Task: estimate the vdW-DF2 result for lanthanum oxysulfate (La<sub>2</sub>O<sub>2</sub>(SO<sub>4</sub>)) (C2/c, no. 15).
Answer: speed of sound for longitudinal waves 5.40 km/s, shear-wave speed 2.73 km/s and Debye temperature T<sub>D</sub> 371 K
In the lab, it shows a Debye temperature of 360 K (powder, calorimetric, common value for Y, La, Eu compounds, ±50 K).

Q: What does LAK give for As<sub>2</sub>Mn<sub>2</sub>Sr (P-3m1, no. 164)?
A: The a-axis length is 4.366 angstrom and the c is 7.374 angstrom.
As measured, As2Mn2Sr (P-3m1) has a = 4.29, c = 7.24 Å (trigonal, corrugated honeycomb Mn layers, single crystal, 5 K, single-crystal neutron diffraction).

Q: What does rev-vdW-DF2 give for thallium gallium telluride (TlGaTe<sub>2</sub>) (I4/mcm, no. 140)?
A: The speed of sound for longitudinal waves is 2.56 km/s, the shear-wave speed is 1.46 km/s and the Debye temperature T<sub>D</sub> is 153 K.
As measured, it has a Debye temperature of 155 K (TlSe type).

Q: What does HSE06 give for YAl2 (Fd-3m)?
A: The a-axis length is 7.871 angstrom.
In the lab, YAl2 (Fd-3m) shows a = 7.853 Å (C15).